CaAlGa3O7 (P1, triclinic), ε_[010] = +1%, uniaxial / CHGNet 0.3.0 (machine-learned potential) / average volume per atom 13.7 Å3/atom
β-cristobalite SiO2 (I-42d, tetragonal), ε_[110] = -1%, uniaxial / PET-MAD-S 1.6+D3(BJ) (machine-learned potential) / average volume per atom 14.5 Å3/atom [experiment: unstrained SiO2 (P3221): volume 12.55 Å³/atom (diffraction)]
GaAl3N2Bi2 (Cmm2, orthorhombic) / HSE / average volume per atom 19.9 Å3/atom
Sc2ZnGeN4 (I-4, tetragonal), +2.4% isotropic strain within the (110) plane / MACE-MPA-0 (machine-learned potential) / average volume per atom 13.5 Å3/atom
ScBrI2 (C2/m, monoclinic) / BEEF-vdW / average volume per atom 38.8 Å3/atom
Zr3BN (R-3, rhombohedral) / GGA-PBEsol / average volume per atom 15.3 Å3/atom
AlB3P4 (R3m, rhombohedral) / SCAN+rVV10 / average volume per atom 13.5 Å3/atom
Ga2BAlN3As (Pm, monoclinic) / GGA-PBEsol / average volume per atom 11.8 Å3/atom
RuRhAu2 (I-4m2, tetragonal) / r²SCAN / average volume per atom 15.4 Å3/atom
TaNbMoSi6 (P2, monoclinic) / AM05 / average volume per atom 13.9 Å3/atom
half-Heusler MgPtSn / HSE / average volume per atom 20.8 Å3/atom
Al2BSb3 (I-4m2) / r²SCAN / average volume per atom 25.6 Å3/atom
SrIrGe3 (Fmm2, orthorhombic) / r²SCAN / average volume per atom 20.2 Å3/atom
BaSr3Mg2Sb2As2 (Cm, monoclinic) / MS1 / average volume per atom 33.0 Å3/atom
LiFeF6 (P312, trigonal) / PBEsol+U / average volume per atom 11.3 Å3/atom
Mg4Mn4SnSi2Ge (I4mm, tetragonal) / r²SCAN / average volume per atom 18.0 Å3/atom
Ag2SrI4 (C2/m, monoclinic) / MS1 / average volume per atom 41.5 Å3/atom
NaLiCuPS4 (I-4, tetragonal), +0.8% isotropic strain within the (001) plane / CHGNet 0.3.0 (machine-learned potential) / average volume per atom 20.2 Å3/atom
Ni2PtCo (P4/mmm, tetragonal) / r²SCAN / average volume per atom 12.0 Å3/atom
ScFe4Au (F-43m, cubic) / HISS / average volume per atom 14.9 Å3/atom
Au2CdSiTe4 (I-42m, tetragonal) / PBEsol+D3(BJ) / average volume per atom 29.1 Å3/atom
Zr3Pt2LiZn3 (P-62m) / PET-OMAD-S (machine-learned potential) / average volume per atom 16.8 Å3/atom
La2Fe2Al2C (C2/m), +1.6% biaxial strain in the (001) plane / r²SCAN / average volume per atom 19.5 Å3/atom
K4SeSO6 (P3m1, trigonal), -2% isotropic strain within the (0001) plane / r²SCAN / average volume per atom 18.0 Å3/atom
Sn3Si4Ge2C3 (Cm, monoclinic) / r²SCAN / average volume per atom 18.5 Å3/atom
Ga2SeTe2 (Imm2, orthorhombic), pressurized to 4 GPa / GGA-PBEsol / average volume per atom 26.0 Å3/atom
Cs2ZrCl6 (P-3m1, trigonal) / r²SCAN / average volume per atom 31.4 Å3/atom [experiment: Cs2ZrCl6 (Fm-3m): volume 31.31 Å³/atom (diffraction)]
BaMgPd2Zn (I-4m2) / GGA-PBEsol / average volume per atom 21.3 Å3/atom
BaReN3 (Cmcm, orthorhombic) / SevenNet-l3i5 (machine-learned potential) / average volume per atom 16.6 Å3/atom
InGa2AlSb4 (P-42m, tetragonal) / optB88-vdW / average volume per atom 32.0 Å3/atom
Cd3Mg3Se5Te (P3m1, trigonal) / r²SCAN / average volume per atom 28.7 Å3/atom
LuNaSSe (R-3m, rhombohedral) / PET-OMAD-S (machine-learned potential) / average volume per atom 23.2 Å3/atom